crystal & symmetry & case & theory & atomic volume [Å³/atom] & lab value \\
\hline
La2Au3Sb & Pmm2 & +1% biaxial strain in the (001) plane & PET-MAD-S 1.6 (machine-learned potential) & 25.8 & - \\
Si2CGe & P3m1 & at 8 GPa & PET-OMAD-S (machine-learned potential) & 13.5 & - \\
PdAu2Ag2Sb & P-4m2 & - & DFT (LDA) & 19.9 & - \\
Fe12Pt3Pd & I4/mmm & +1% uniaxial strain along [001] & MACE-MPA-0 (machine-learned potential) & 13.1 & - \\
GeSb2Se2Te2 & R-3m & external pressure of 4 GPa & DFT-PBE & 26.0 & - \\
Yb2Ti2O7 (ytterbium dititanate) & Fd-3m & - & PET-OMat-S+D3(BJ) (machine-learned potential) & 11.4 & volume = 11.48 Å³/atom (293 K, diffraction) \\
NiMn & P4/mmm & - & r²SCAN+rVV10 & 11.8 & volume = 11.89 Å³/atom (diffraction) \\
CdHgSeTe & Pmm2 & -2% biaxial strain parallel to (001) & revPBE+D3(BJ) & 31.3 & - \\
WTiO4 & Cmmm & uniaxial strain ∥ [001]: -1.2% & DFT-PBE & 11.0 & - \\
Pb2ZrTiO6 & P4mm & -3% biaxial strain in the (100) plane & DFT-PBEsol & 13.0 & - \\
Mg2SnSiN4 & I-4 & uniaxial strain ∥ [100]: -0.75% & DFT (LDA) & 11.9 & - \\
SnSiO4 & F-43m & - & DFT-PBE & 22.9 & - \\
Hg5S3Te2 & R3m & - & Stillinger-Weber (force field) & 28.1 & - \\
AlH3 & Pnnm & -1% uniaxial strain along [100] & vdW-DF & 10.1 & unstrained AlH3 (Pnnm): volume = 9.52 Å³/atom (293 K, diffraction) \\
ZnGePAs & I212121 & uniaxial strain ∥ [010]: +1% & DFT-PBE & 22.0 & - \\
TiNbAlC & P-3m1 & +1.5% biaxial strain parallel to (0001) & PET-MAD-S 1.6 (machine-learned potential) & 14.5 & - \\